## V9Ir (C2/m)
r²SCAN-L results
remark: doubtful: it includes the strain energy of another functional's geometry
enthalpy of formation: -0.2 eV per atom

## Mg₁₅Si (P6̄m2, hexagonal), neutral vacant Mg site (Va_Mg) (site 3 of 5), 48-site supercell
OFR2 results
remark: doubtful
electronic density of states near the Fermi level (within about 0.4 eV): 0.393 states/eV per atom

## Al₅Ga₄Zn (P1̄, triclinic), Ge at the Ga position (Ge_Ga) (site 2 of 2), sublattice concentration 1/20
DFT-HSE06 results
substitutional energy: 0.4 eV

## Cu₇Zn₂ (P6̄2m, hexagonal), neutral vacant Cu site (Va_Cu) (11-fold site), 27-site supercell
optPBE-vdW results
electronic density of states near the Fermi level (within about 0.4 eV): 0.294 states/eV per atom

## AgCl₇Cs₂ (C2/m, monoclinic)
HSEsol results
calculated electronic gap between occupied and empty levels: 1.724 eV

## RhGaSb (F-43m), (110) surface, 4.3 Å film
DFT-r2SCAN results
electronic density of states near the Fermi level (within about 0.2 eV): 0.626 states/eV per atom

## (100) tetragonal Heusler FeRh₂Sn surface, 6.1 Å thin film
SevenNet-0 (machine-learned potential) results
γ_surf: 1.5 J/m²

## As₂GaNi₇ (I4/mmm, tetragonal), P at the As position (P_As), sublattice concentration 1/10
DFT (LDA) results
electronic density of states near the Fermi level (within about 0.4 eV): 0.592 states/eV per atom

## (010) InSe₃Y surface (P2₁/m, monoclinic), 14.5 Å thin film
HLE16 results
electron affinity (EA): 4.6 eV

## AgMgSn (I4/mmm, tetragonal), neutral B interstitial (Bᵢ), 30-site supercell
DFT-r2SCAN results
max. displacement of host atoms: 0.287 angstrom

## Ag₇In₃ (C2/m, monoclinic)
DFT-r2SCAN results
average volume per atom: 19 Å³/atom

## cubic SnTe
r²SCAN+rVV10 results
average volume per atom: 32 Å³/atom
measured: volume 31.11 Å³/atom (diffraction)